DFT results

When RbTaS3 (Pna21) is calculated with r²SCAN+rVV10, the theoretical density is 4.64 g/cm3, the energy relative to the most stable decomposition products is -22 meV/atom and the cohesive energy of the solid is 5.01 eV atom⁻¹.

When KInTe2 (I4/mcm) is calculated with r²SCAN+rVV10, the bulk modulus is 22 GPa.

We ran r²SCAN on orthorhombic HMn3Ru (No. 63) and found that its largest atom-resolved magnetic moment is 3.28 μB, its saturation magnetization is 0.85 T, its magnitude of the spin polarisation P at the Fermi energy is 19 % and its lowest energy among non-FM spin configurations, referenced to FM is -346 meV per magnetic atom.

When LiMo4O8 (P2) is calculated with r²SCAN+U, the theoretical density is 6.02 g/cm3.

When hexagonal La2NiSb2 (No. 194) is calculated with r²SCAN, the theoretical density is 6.84 g/cm3, the energy relative to the most stable decomposition products is 51 meV/atom, the cohesive energy of the solid is 4.70 eV atom⁻¹ and the total density of states (TDOS) at EF is 0.16 per eV per atom.

When TaP (P-6m2) is calculated with r²SCAN, the modulus of elasticity in shear is 132 GPa and the Young's modulus (Y) is 329 GPa.

When KCrAs2Se7 (C2) is calculated with r²SCAN, the average volume per atom is 30 A^3/atom.

When tetragonal Ba3BrO5Yb2 (No. 123) (pH: 7) is calculated with a Pourbaix diagram (r²SCAN+rVV10, with tabulated energies of ions and oxides), the aqueous decomposition free energy ΔG_pbx at 1.23 V and pH 7 is 0.83 eV atom⁻¹, the fraction of non-O, non-H atoms dissolved or released as gas at pH 7 and 1.23 V is 100 % and the volume of O-bearing solid corrosion products normalized to the volume of material consumed (pH 7, 1.23 V) is 0.0.

When orthorhombic I2Sr (No. 62) is calculated with r²SCAN, the calculated band gap is 4.3 eV.

When CsTlCd2Cl6 (P21/m) (no spin) is calculated with r²SCAN, the modulus of elasticity in shear is 5 GPa and the Young's modulus (Y) is 13 GPa.

We ran r²SCAN on Rb2YbPt6 (R-3m) and found that its theoretical density is 11.86 g/cm3, its cohesive energy of the solid is 4.49 eV atom⁻¹ and its total density of states (TDOS) at EF is 1.20 per eV per atom.

When LaIrSi3 (I4mm) (compare: mixture) is calculated with LDA against the same mixture, the LDA energy relative to the mixture of competing phases is -88 meV/atom.

We ran vdW-DF-cx on tetragonal Bi2BrO4Tl (No. 123) and found that its magnetic moment is 0.0 μB per atom.

We ran r²SCAN on trigonal Fe2O2S2Sr (No. 164) and found that its magnetic moment is 0.0 μB per atom.

We ran r²SCAN on orthorhombic Mn4PbSb3 (No. 63) and found that its largest atom-resolved magnetic moment is 3.91 μB, its saturation magnetization is 0.97 T, its magnitude of the spin polarisation P at the Fermi energy is 19 % and its lowest energy among non-FM spin configurations, referenced to FM is 64 meV per magnetic atom.

We ran r²SCAN on Ni2HfO4 (I41/a) and found that its average volume per atom is 10 A^3/atom.

We ran r²SCAN+U on monoclinic CaF6Fe (No. 15) and found that its average volume per atom is 14 A^3/atom.

When PbSnF8 (C2/c) is calculated with r²SCAN+rVV10, the enthalpy of formation is -2.3 eV atom⁻¹.

We ran r²SCAN on trigonal BaN2OW (No. 156) and found that its average volume per atom is 14 A^3/atom.

When tetragonal Li7P5 (No. 121) is calculated with LAK, the magnetic moment is 0.0 μB per atom.

When orthorhombic Ag2LiO4V (No. 43) is calculated with r²SCAN, the theoretical density is 4.74 g/cm3 and the cohesive energy of the solid is 4.51 eV atom⁻¹.

When rhombohedral Co3Mn4O8 (No. 166) is calculated with r²SCAN+U, the enthalpy of formation is -1.7 eV atom⁻¹.

When FePO4 (I-4) is calculated with r²SCAN, the energy of antiparallel relative to parallel spins with identical cell and atomic positions is -23.5 meV per magnetic atom, the change in E_AFM − EFM per 1% volume expansion is -0.42 meV per magnetic atom and the FM/AFM ratio of local magnetic moment magnitudes is 1.00.

When cubic AsBeFe6 (No. 225) is calculated with r²SCAN, the largest atom-resolved magnetic moment is 2.73 μB, the saturation magnetization is 1.92 T, the magnitude of the spin polarisation P at the Fermi energy is 18 % and the lowest energy among non-FM spin configurations, referenced to FM is 148 meV per magnetic atom.

When trigonal Cl6NbNi (No. 149) is calculated with r²SCAN+U, the enthalpy of formation is -1.3 eV atom⁻¹.

We ran HSE06 on monoclinic B3La3Li2O10 (No. 8) and found that its calculated direct gap Eg^dir is 5.90 eV.

When orthorhombic La3Pt2Sn3 (No. 63) is calculated with r²SCAN, the average volume per atom is 27 A^3/atom.

When triclinic C2CaCuO6 (No. 2) is calculated with r²SCAN, the bulk modulus is 83 GPa.

We ran r²SCAN on monoclinic AgF3Na (No. 9) and found that its largest atom-resolved magnetic moment is 0.51 μB and its saturation magnetization is 0.00 T.

When trigonal CoF18Fe5Li3 (No. 150) is calculated with r²SCAN+U, the largest atom-resolved magnetic moment is 4.07 μB, the saturation magnetization is 0.77 T and the lowest energy among non-FM spin configurations, referenced to FM is -16.1 meV per magnetic atom.

We ran r²SCAN+rVV10 on Tl2S (P-3m1) and found that its magnetic moment is 0.0 μB per atom.

When zircon-type O4SiTi (without spin polarization) is calculated with GGA-PBE, the calculated band gap is 2.6 eV.